Calculated properties

At the PBEsol level, NaTi2CSb (No. 123) (remark: without LO-TO splitting) shows a top zone-centre optical mode of 556 1/cm.
At the r2SCAN+D3(BJ) level, PHF2 (No. 19) shows a mean atomic volume of 12.2 Å³/atom.
According to PBE, B1 PbS ([001] axis strained by +2.4%, remaining dimensions unchanged) has a calculated minimum direct band gap of 0.368 eV. When unstrained PbS (rocksalt, Fm-3m) is measured, the smallest direct gap is 0.41 eV (300 K, direct).
At the PBE+U level, PbFe2TiO6 (No. 146) (same cell size and shape as PbFe2SnO6) shows a maximum local spin moment of 4.147 μB.
At the PBEsol level, ordered In0.4Al0.4Ga0.2P (No. 5) shows a mass density of 3.813 g/cm3, a mean nearest-neighbor separation of 2.397 angstrom, a lattice parameter a of 12.52 angstrom, a b-axis lattice constant of 5.621 angstrom, a unit-cell parameter c of 8.855 angstrom and an interaxial angle β in the conventional cell of 134.7 °.
According to PET-OMat-S (machine-learned potential), L12 Pt3Zn has a mean atomic volume of 15.1 Å³/atom. In experiments on it, the volume is 14.75 Å³/atom (diffraction).
At the PBE level, TiCo6Ge3Si3 (No. 156) (-2% equibiaxial strain in (0001)) shows an out-of-plane strain normal to (0001) of 1.126 %.
According to PBEsol, a 2D slab of HfTaS2Te2 has a lattice parameter a of 3.542 angstrom, a b-axis lattice constant of 6.229 angstrom, a mean nearest-neighbor separation of 2.589 angstrom and a height difference Δz between the highest and lowest atoms of 3.877 angstrom.
According to HSE06@PBE, Ta2O5 (No. 59) has a calculated minimum direct band gap of 4.617 eV. When Ta2O5 (Amm2) is measured, the band gap is 4.0 eV (powder, diffuse reflectance).
According to PBE, HgSbO2 (No. 166) (remark: doubtful) has an enthalpy of formation of -0.67 eV atom⁻¹.
At the PBEsol+D3(BJ) level, ordered Ga0.25Al0.75N (No. 115) (-3.6% equibiaxial strain in (110)) shows a mean atomic volume of 10.3 Å³/atom.
At the PBE level, ordered Ga0.5Al0.5P (No. 8) (+1.6% equibiaxial strain in (001)) shows a mean atomic volume of 21.4 Å³/atom.
At the revPBE+D3(BJ) level, wurtzite ZnSe (No. 186) shows an enthalpy of formation of -0.63 eV atom⁻¹. When ZnSe (zincblende, F-43m) is measured, the formation enthalpy is -163.2 kJ/mol (300 K).
According to PET-OMat-S (machine-learned potential), Pb5Ge11 (No. 156) (+2% equibiaxial strain in (0001)) has an E_strain of 6.544 meV per atom and a mean in-plane normal stress in the tension-positive convention of 1.717 GPa.
At the PBE level, Mo4Te3 (No. 166) (+0.8% equibiaxial strain in (0001)) shows a N(E) within ~0.2 eV of EF of 0.745 states/eV per atom, an E_strain of 1.256 meV per atom and a mean in-plane normal stress in the tension-positive convention of 1.577 GPa.
According to PBE, α-MnSO4 (+0.75% equibiaxial strain in (100)) has a directionally averaged hole effective mass (harmonic mean) of 1.274 mₑ, a maximum local spin moment of 4.546 μB, an E_strain of 0.138 meV per atom and a mean in-plane normal stress in the tension-positive convention of 0.635 GPa. In the lab, unstrained MnSO4 (Cmcm) shows an ordered moment of 4.8 μB (for Mn, 4.2 K, neutron powder diffraction).
At the LDA level, L10 NiCu (uniaxial [110] strain of -0.5%) shows an average band velocity magnitude at EF of 2.972 10⁵ m/s, an E_strain of 0.102 meV per atom and a σ (uniaxial, tension positive) of -0.543 GPa.
According to HSE06@PBE, CH (P-3m1) has a calculated minimum direct band gap of 4.783 eV.
At the HSE06 level, HfSnS4 (P-3m1) (on the lattice of HfSnSe4) shows a calculated minimum direct band gap of 2.609 eV.
At the r²SCAN level, ordered PbZr0.5Ti0.5O3 (No. 160) (+1% equibiaxial strain in (0001)) shows a lattice parameter a of 5.792 angstrom, a unit-cell parameter c of 14.15 angstrom, a mass density of 7.870 g/cm3, a mean nearest-neighbor separation of 2.055 angstrom, a shortest center-to-vertex distance in the Ti coordination polyhedron of 1.893 angstrom and a first-shell Ti bond distance (max.) of 2.102 angstrom.
According to B3LYP, Cs2HgF4 (No. 139) (-3% equibiaxial strain in (001)) has a calculated band gap of 3.63 eV.
According to PBE, Zr3RhCo2Tl3 (No. 190) has an enthalpy of formation of -0.14 eV atom⁻¹.
At the LDA level, Hf2TiS3Se3 (No. 156) shows a mean atomic volume of 20.9 Å³/atom.
According to r²SCAN, MnAs (No. 194) (wurtzite input cell) (remark: not the ground state) has an enthalpy of formation of -0.33 eV atom⁻¹. In the lab, MnAs (P63/mmc) shows a formation enthalpy of -56.9 kJ/mol (298.15 K).
According to PET-MAD-S 1.6 (machine-learned potential), B19 TiPd (No. 51) ([010] axis strained by +4.5%, remaining dimensions unchanged) has an E_strain of 20.98 meV per atom and a σ (uniaxial, tension positive) of 8.696 GPa.
According to vdW-DF-cx, Cr3Fe3Sn2 (No. 187) (uniaxial [0001] strain of +2%) has a net spin moment of 0.88 μ_B/atom.
According to PET-OMAD-S (machine-learned potential), Hf2ZrCN2 (No. 44) has a lowest ω_opt(Γ) (< 0 if imaginary) of 134.9 1/cm.
At the MACE-MPA-0 (machine-learned potential) level, MgPbGe2N4 (No. 8) shows an enthalpy of formation of -0.10 eV atom⁻¹.
At the PBEsol level, fcc Co shows a net spin moment of 1.64 μ_B/atom. Experiment gives it a saturation moment per atom of 1.7 μB (fcc, approximate value).
According to PBEsol, LaFe4Sb12 (No. 204) has a net spin moment of 0.05 μ_B/atom.
At the WC level, ordered In0.5Al0.5N (No. 166) (+0.5% equibiaxial strain in (0001)) shows an E_strain of 0.711 meV per atom and a mean in-plane normal stress in the tension-positive convention of 2.464 GPa.
According to MACE-MPA-0 (machine-learned potential), PbCaSb4O12 (No. 162) has a mean atomic volume of 14.6 Å³/atom.